* Ba2FeTaO6 (barium iron tantalate) [Fm-3m]: PBE+U ΔHf -3.0 eV per atom
* WTe2 (tungsten ditelluride), isolated sheet, +1% in-plane biaxial strain: DFT-PBEsol (remark: without LO-TO splitting) highest-frequency Γ mode without LO–TO splitting 247 cm-1
* ordered W0.75Mo0.25O3 [Cm], at 5 gigapascals: HSE06@PBE computed bandgap energy 2.7 eV
* half-Heusler titanium cobalt antimonide, biaxial ε∥ = -2%, (111) plane: DFT-PBEsol static dielectric constant κ 30
* ordered Mg0.5Cd0.5Cl2, isolated sheet: DFT-r2SCAN computed smallest valence-to-conduction band gap at the same k-point 5.034 eV
* VMoO5 (vanadyl molybdate) [Amm2]: DFT-PBEsol ΔHf -2.1 eV per atom
* ordered Ga0.5Al0.5N [P3m1], biaxial ε∥ = +1.5%, (0001) plane: DFT-PBEsol (remark: without LO-TO splitting) highest-frequency Γ mode without LO–TO splitting 688 cm-1
* fluorite-type purple plague: SevenNet-0 (machine-learned potential) polycrystalline shear modulus in the Voigt-Reuss-Hill approximation 18.05 GPa, E_Hill 51.26 GPa, elastic stiffness constant C11 125.7 GPa, elastic stiffness constant C12 97.67 GPa, elastic stiffness constant C44 21.37 GPa, Voigt-Reuss-Hill Poisson ratio ν_VRH 0.420
* Mg4Zn3O7 [R3m]: DFT-PBEsol ΔHf -2.2 eV per atom
* W2Mo2S3Te5 [Pm]: r2SCAN+D3(BJ) unit cell dimension a 5.835 angstrom, lattice constant b 3.389 angstrom, cell parameter along the c axis 13.97 angstrom, density 7.780 g/cm^3, average nearest-neighbor distance 2.533 angstrom, conventional unit-cell parameter β 92.06 deg
* Pb4SiC3 [P3m1]: DFT (LDA) (remark: doubtful: it includes the strain energy of another functional's geometry) ΔHf 1.3 eV per atom
* Zr3W2Si3 [P6_3/mcm]: optB88-vdW DOS within ~0.4 eV of EF 0.544 states/eV per atom
* In2Ga5AlN8 [Cm], +3% biaxial strain in the (100) plane: PET-OMat-S+D3(BJ) (machine-learned potential) atomic volume 13 Å^3/atom
* PdHf2 [Fm-3m]: DFT-PBE computed bandgap energy 0.0 eV
* Cd2HgS3 [P3m1]: DFT (LDA) (remark: doubtful: the gap is so narrow that the bands may be inverted) effective mass of electrons 0.03 m_e
* Li2TaPO6 [R-3]: DFT-PBE density 5.859 g/cm^3, average nearest-neighbor distance 1.802 angstrom, unit cell dimension a 4.934 angstrom, cell parameter along the c axis 12.98 angstrom, mean distance d_avg of the 6 nearest atoms from the P site 1.721 angstrom
* LiTl3Ga3Bi [P4mm], shear strain of +3.6% between the [110] and [001] directions: SevenNet-0 (machine-learned potential) E_strain -0.716 meV/atom, shear component of the stress tensor 0.080 GPa
* ordered Hg0.5Zn0.5Se [P3m1], shear strain of +4.5% between the [11-20] and [1-100] directions: Stillinger-Weber (force field) softest optical mode frequency at q = 0 (negative if unstable) 55.56 cm-1
* alpha-tungsten diphosphide, at 4.5 gigapascals: DFT-r2SCAN unit cell dimension a 8.425 angstrom, lattice constant b 3.160 angstrom, cell parameter along the c axis 7.435 angstrom, density 9.456 g/cm^3, average nearest-neighbor distance 2.368 angstrom, shortest P–neighbor distance in the first coordination shell 2.166 angstrom [measured: WP2 (alpha, monoclinic OsGe2-type, C2/m): a = 8.49, b = 3.162, c = 7.456 Å (single crystal, single-crystal X-ray diffraction, on the paper's own axes); WP2 (α, C2/m) at ambient pressure: density 9.3 g/cm³]
* AlBAs2 [R3m], ε_[1-100] = +1.2%, uniaxial: DFT-PBE atomic volume 19 Å^3/atom
* NiCu [I4_1/amd], (001) plane strained biaxially by +2.25%, remaining dimensions unchanged: DFT-PBE DOS at EF 1.107 states/eV per atom, Fermi-surface average of vF 1.865 10⁵ m/s
* B5P3As2 [R3m], biaxial ε∥ = +2%, (0001) plane: MACE-MPA-0 (machine-learned potential) E_strain 11.33 meV/atom, average in-plane stress (tensile positive) 7.001 GPa
* ZrPtS4 [P2/c], at 1 gigapascals: PET-OMAD-S+D3(BJ) (machine-learned potential) atomic volume 18 Å^3/atom
* thortveitite-type manganese pyrophosphate [C2/m]: DFT (LDA) shortest Mn–neighbor distance in the first coordination shell 2.083 angstrom, longest Mn–X distance (X = first-shell neighbor) 2.254 angstrom